DFT results

Crystal & Space group & System & expt. & Functional & Remark & Result \\
\hline
trigonal RuS$_2$ & P$\bar{3}$m1 & - & - & DFT-LDA & - & DOS near E$_F$ (about ±0.2 eV) 1.188 states/eV per atom; average Fermi velocity 2.559 10⁵ m/s; maximum local spin moment 0.000 Bohr magnetons; energy relative to the pyrite phase 461.5 meV per atom \\
rock-salt TiN & Fm$\bar{3}$m & -0.8% strain applied along the [001] axis & - & DFT (PBEsol) & - & DOS near E$_F$ (about ±0.2 eV) 0.400 states/eV per atom; average Fermi velocity 7.353 10⁵ m/s; energy relative to the unstrained structure 1.239 meV per atom; axial stress under uniaxial loading (tensile positive) -5.208 GPa \\
tetragonal HfNbNi$_2$ & P4/mmm & - & - & PBEsol+SOC & - & calculated band gap 0.00 eV \\
orthorhombic Pd$_5$RuGe$_3$ & Amm2 & - & - & DFT (r2SCAN) & - & mean atomic volume 15.1 Å³/atom \\
rhombohedral LuGa$_2$AlS$_6$ & R3 & - & - & DFT (PBE) & - & density 4.472 g/cm^3; mean NN distance 2.416 Å; unit cell dimension a 6.328 Å; lattice parameter c 17.15 Å; mean first-shell distance at the S site 2.515 Å \\
hexagonal CsMgCl$_3$ & P6$_3$/mmc & ε$_{biax}$ = +1% in the (0001) plane & - & DFT (PBE) & without LO-TO splitting & highest phonon wavenumber at q = 0 (without LO–TO splitting) 361 cm⁻¹ \\
Li2AsCl & P-6m2 & at 4 GPa & - & DFT (PBEsol) & - & mean atomic volume 16.4 Å³/atom \\
Ti4CN3 & Cmmm & - & - & DFT (PBE) & - & enthalpy of formation -1.60 eV per atom \\
rhombohedral NaY$_2$FeO$_6$ & R$\bar{3}$ & - & - & DFT (r2SCAN) & - & mean atomic volume 11.6 Å³/atom \\
tetragonal NaLaTi$_2$O$_6$ & P4/mmm & - & - & DFT (r2SCAN) & - & mean atomic volume 11.7 Å³/atom \\
rhombohedral FeNi & R$\bar{3}$m & - & FeNi (P4/mmm): volume 11.49 Å³/atom (diffraction) & PW91 & - & mean atomic volume 11.3 Å³/atom \\
tetragonal BaCaVO$_4$ & I4mm & in the SrCaVO$_4$ lattice & - & DFT (PBE) & - & total magnetic moment per atom 0.12 Bohr magnetons per atom \\
monoclinic GeSi$_2$N$_4$ & P2$_1$/m & under 15 GPa & - & DFT (PBEsol) & - & unit cell dimension a 7.560 Å; unit-cell parameter b 2.913 Å; lattice parameter c 7.619 Å; density 4.204 g/cm^3; mean NN distance 1.718 Å; shortest N nearest-neighbour distance 1.701 Å \\
WTiO4 & Cmmm & +1% biaxial strain in the (010) plane & - & DFT (PBE) & - & DOS near E$_F$ (about ±0.2 eV) 0.616 states/eV per atom \\
Si2GeSn & Pmm2 & +3% uniaxial strain along [001] & - & PET-OMAD-S (machine-learned potential) & - & energy relative to the unstrained structure 4.152 meV per atom; axial stress under uniaxial loading (tensile positive) 1.971 GPa \\
orthorhombic B$_3$P$_2$Sb & Imm2 & - & - & PET-MAD-S 1.6 (machine-learned potential) & - & bulk modulus B 148 GPa \\
tetragonal CaF$_2$ & P4/mmm & - & - & DFT (r2SCAN) & - & relative total energy (Pnma phase taken as zero) 213.4 meV per atom \\
monoclinic Ag$_2$Si$_2$O$_5$ & P2 & - & - & WC & - & calculated minimum direct band gap 1.466 eV \\
tetragonal Li$_2$ZnCdP$_2$ & P$\bar{4}$m2 & +2% strain applied along the [100] axis & - & CHGNet 0.3.0 (machine-learned potential) & - & mean atomic volume 17.5 Å³/atom \\
HfO2 & P42/nmc & +0.75% biaxial strain in the (001) plane & - & PET-OMAD-S (machine-learned potential) & - & energy relative to the unstrained structure 2.120 meV per atom; average in-plane stress (tensile positive) 4.138 GPa \\
Fe7Co & Im-3m & +2% biaxial strain in the (001) plane & - & DFT (PBEsol) & - & DOS near E$_F$ (about ±0.2 eV) 0.819 states/eV per atom; DOS spin polarization near E$_F$ 27.55 %; maximum local spin moment 2.371 Bohr magnetons; energy relative to the unstrained structure 7.974 meV per atom; average in-plane stress (tensile positive) 5.864 GPa \\
orthorhombic ZrCr$_3$N$_4$ & Cmmm & - & - & DFT (r2SCAN) & - & maximum local spin moment 2.853 Bohr magnetons \\
MgZn3O4 & P3m1 & - & - & DFT (PBEsol) & - & unit cell dimension a 3.251 Å; lattice parameter c 10.37 Å; density 4.978 g/cm^3; mean NN distance 1.973 Å \\
low quartz (SiO$_2$) & - & under 1.5 GPa & SiO2 (amorphous): electron mass 0.5 m_e (film, tunnelling effective mass, thermally grown thin oxide, Fowler-Nordheim tunnelling) & DFT (r2SCAN) & - & m$_e$* 0.49 m0 \\